1. YKS₂ in R3̄m, +0.5% uniaxial strain along [11-20]: HSE06@PBE calculated band gap 3.4 eV [experimental value: YKS2 (R-3m): band gap 4.01 eV (doped, band edge in photoluminescence excitation)]
2. Y₄LaMg₅ in P4/mmm, -1% uniaxial strain along [100]: GGA-PBE DOS within ~0.2 eV of EF 1.234 states/eV per atom, E_strain 0.146 meV/atom, uniaxial stress (tension positive) -0.205 GPa
3. CoZn₃Br₈, 2D form: HSE (remark: doubtful: the run may have ended in a false, metastable or unconverged electronic or spin state) calculated band gap 2.1 eV
4. SrTiO3 in R3m: WC (remark: doubtful) atomic volume 12 A^3/atom [experimental value: SrTiO3 (Pm-3m): volume 11.91 Å³/atom (diffraction)]